DFT results

Calculations on Na2Li2TiO4 (space group C2/m) (cell parameters taken from Na2Li2HfO4) with HSE yield a calculated energy gap of 4.26 eV.

Calculations on Hg3Sb2I2 (space group P-1) with r2SCAN+D3(BJ) yield a calculated energy gap of 0.00 eV.

Calculations on CdMg2S2Se (space group R3m) with DFT-LDA yield a calculated energy gap of 1.36 eV.

With HSE, we obtain for InGa3Al4N8 (space group P3m1) a calculated energy gap of 2.54 eV.

Calculations on Ge4S3Se (space group P4/mmm) with GGA-PBEsol yield a calculated energy gap of 0.00 eV.

With rVV10, we obtain for TaWS2Se2 (space group P3m1) (+3% (0001) biaxial strain, out-of-plane dimension fixed) a calculated energy gap of 0.00 eV.

With HSE, we obtain for W2GeP (space group P4mm) a calculated energy gap of 0.00 eV.

Calculations on Au2AsPSe8 (space group P1) with HSE06+D3(BJ) yield a calculated energy gap of 1.51 eV.

Calculations on SnC2O4 (space group C2/c) with r2SCAN+rVV10 yield a calculated energy gap of 2.83 eV.

Calculations on MgNbZn2 (space group Fm-3m) with r²SCAN yield a calculated energy gap of 0.00 eV.

With HSE, we obtain for Cd2PtO4 (space group Pbam) (cell parameters taken from Ca2PtO4) a calculated energy gap of 1.84 eV.

With HSE, we obtain for Hf2ZrVN2 (space group Pm) a calculated energy gap of 0.00 eV.

Calculations on RuPb (space group Pm-3m) (cell parameters taken from RuSn) with r²SCAN yield a calculated energy gap of 0.00 eV.

Calculations on Y2Sc2GaN5 (space group Immm) with HSE yield a calculated energy gap of 1.54 eV.

With r2SCAN+D3(BJ), we obtain for Br2ICl (space group C2/m) (remark: doubtful: it relaxed to a cell whose proportions differ from the given one's by over 8%) a calculated energy gap of 1.30 eV.

With OFR2, we obtain for YRhC2 (space group Amm2) (-1% uniaxial deformation along [010]) a calculated energy gap of 0.00 eV.

Calculations on TiW2 (space group Fd-3m) with HSE yield a calculated energy gap of 0.00 eV.

With HISS, we obtain for BaSrZn4In2Ga2 (space group Amm2) (cell parameters taken from BaSrMg4In2Ga2) a calculated energy gap of 0.00 eV.

With mBJ, we obtain for CuInSiSe4 (space group I-4) a calculated energy gap of 1.69 eV.

Calculations on Li2Ga2SeS3 (space group C2) with HSE yield a calculated energy gap of 3.89 eV.

With HSE, we obtain for NaTlS2 (space group P-6m2) a calculated energy gap of 0.86 eV.

With HSE, we obtain for Cd5SeTe4 (space group Imm2) a calculated energy gap of 1.39 eV. As measured, Cd5SeTe4 (alloy, F-43m) has a band gap of 1.43 eV (photoluminescence).

Calculations on CaMgScWO6 (space group Cm) with DFT-LDA yield a calculated energy gap of 0.00 eV.

Calculations on ZrCo2P2 (space group P-3m1) (P = 4.5 GPa) with r²SCAN yield a calculated energy gap of 0.00 eV.

Calculations on Ti2Ta (space group Cmcm) (cell parameters taken from Ti2V) with GGA-PBEsol yield a calculated energy gap of 0.00 eV.

With GGA-PBEsol, we obtain for InB3Sb4 (space group R3m) (P = 10 GPa) a calculated energy gap of 0.00 eV.

Calculations on MnTa2O6 (space group C2/m) (cell parameters taken from MnV2O6) with GW (G0W0 from r2SCAN) yield a calculated energy gap of 3.16 eV.

With HISS, we obtain for CaO2 (space group Immm) a calculated energy gap of 5.44 eV.

With rSCAN, we obtain for MnCoSi4 (space group P4/mmm) (cell parameters taken from MnOsSi4) a calculated energy gap of 0.00 eV.

With BEEF-vdW, we obtain for CdNbPt2 (space group P4/mmm) a calculated energy gap of 0.00 eV.

With WC, we obtain for YZn3Cu2 (space group Cmmm) a calculated energy gap of 0.00 eV.

Calculations on MgAl2GeN4 (space group I-4) with HLE17 yield a calculated energy gap of 3.56 eV.